Computed values

Within GGA-PBEsol, Ti2FeS4 (No. 216) (+1.5% (111) biaxial strain) is found to have a mean density of states in a window of roughly ±0.4 eV centred on EF of 0.900 states/eV per atom, a maximum atom-resolved spin moment of 2.495 μB, a total energy per atom referenced to zero strain of 3.304 meV atom⁻¹ and an average in-plane stress (tensile positive) of 2.275 GPa.
Within GGA-PBEsol, LaCrO3 (lanthanum chromium oxide) (No. 167) (-1.5% (10-10) biaxial strain) (remark: doubtful) is found to have a reciprocal of the direction-averaged inverse hole effective mass of 4.685 mₑ.
Within evGW@r2SCAN, MgLiCuGeSTe3 (P1) is found to have a strong-absorption onset (α = 10 μm⁻¹) of 2.229 eV, a reflectivity R(λ = 589 nm) of 28.65 %, a refractive index n (λ = 589 nm) of 3.268, an imaginary refractive index (589 nm) of 0.324, a refractive index n (λ = 193 nm) of 2.439 and an imaginary refractive index (193 nm) of 1.827.
PdNi3Nb8 (No. 12) was studied in r²SCAN, where its K0 equals 191 GPa.
Within PET-OMat-S (machine-learned potential), CrY2TeO8 (No. 65) is found to have a mean atomic volume of 13.1 Å3/atom.
MnSO4 (Cmcm) (-1.2% biaxial strain in the (001) plane) was studied in r²SCAN, where its mean atomic volume equals 11.9 Å3/atom. Experiment gives unstrained MnSO4 (Cmcm) a volume of 12.09 Å³/atom (diffraction).
YZrNO2 (I212121) was studied in r²SCAN, where its reciprocal of the direction-averaged inverse hole effective mass equals 1.055 mₑ.
In5Ti4Sc (No. 123) was studied in PET-OMat-S (machine-learned potential), where its elastic stiffness c44 equals 71.03 GPa, its ν_VRH equals 0.266, its vL (polycrystal) equals 4.669 km s⁻¹, its transverse acoustic velocity vT in polycrystalline form equals 2.638 km s⁻¹ and its θD from the mean sound velocity equals 322.7 K.
Within HSE, ordered ZnSe0.125Te0.875 (No. 25) is found to have a theoretical band gap Eg of 1.93 eV.
LuAlCl6 (C2) was studied in HSE06+D3, where its mean atomic volume equals 26.6 Å3/atom.
C2N4O4S3 (No. 15) ((001) biaxial strain, ε∥ = -3%, ε⊥ = 0) was studied in r2SCAN+D3(BJ), where its me* equals 2.59 mₑ.
Within SOGGA, ZnCuO2 (No. 156) is found to have a mean density of states in a window of roughly ±0.2 eV centred on EF of 0.679 states/eV per atom and an average Fermi velocity of 2.160 10⁵ m/s.
Within HSE, AlAg2Ca3 (No. 123) is found to have a wavenumber of the lowest-lying optical phonon at the Brillouin zone centre (negative if imaginary) of 59.02 cm^-1.
Cu6Sc2Ge (No. 12) was studied in SevenNet-0 (machine-learned potential) (remark: doubtful: it relaxed to a cell whose proportions differ from the given one's by over 8%), where its mean atomic volume equals 14.6 Å3/atom.
Within PBEsol+DMFT, RuGaO3 (R-3) (on the lattice of RuAlO3) is found to have a largest lasting magnetic moment of any d shell in the paramagnetic regime of 0.578 μB, a highest instantaneous on-site magnetic moment of the d electrons of 1.381 μB and a quasiparticle mass renormalisation of 1.829.
Mo3W2Nb3 (No. 71) (+2% (001) biaxial strain) was studied in PET-OMat-S (machine-learned potential), where its total energy per atom referenced to zero strain equals 12.82 meV atom⁻¹ and its average in-plane stress (tensile positive) equals 5.967 GPa.